DFT results

CrZn3As2Cl2 (Cmm2, #35) was studied in MACE-MPA-0 (machine-learned potential), where its volume equals 21.3 Å³/atom.

MnPtAgGa (F-43m, #216) was studied in PBEsol, where its net magnetization equals 0.98 μB per atom.

Within PBE, zinc-blende GaSb (F-43m, #216) (+3% strain along [111], no Poisson relaxation) is found to have an E_strain of 7.068 meV per atom and a tension-positive uniaxial stress of 2.640 GPa.

ScTaO4 (P-1, #2) (+1.5% strain along [100], no Poisson relaxation) was studied in PBEsol, where its E_strain equals 2.119 meV per atom and its tension-positive uniaxial stress equals 4.691 GPa.

Within PBEsol, Pb2HfSnO6 (P4mm, #99) is found to have a harmonic average of the effective mass of holes over crystal directions of 0.922 m₀.

Within PBE, Li4In2PbSn (R-3m, #166) (lattice fixed to that of Li4Cd2PbSn) is found to have a calculated band gap of 0.00 eV.

delta3-MoN (under uniaxial strain of +1% in the [0001] direction) was studied in PET-OMAD-S (machine-learned potential), where its volume equals 9.9 Å³/atom. Measurements on unstrained MoN (P63mc) find a volume of 10.01 Å³/atom (diffraction).

MoAs (I4_1md, #109) (lattice fixed to that of NbAs) was studied in PET-OMAD-S (machine-learned potential), where its shear modulus (VRH average) equals 58.22 GPa, its VRH Young's modulus equals 152.2 GPa, its elastic stiffness coefficient c11 equals 196.4 GPa, its elastic stiffness coefficient c12 equals 116.7 GPa, its elastic stiffness coefficient c13 equals 94.85 GPa and its elastic stiffness coefficient c33 equals 181.2 GPa.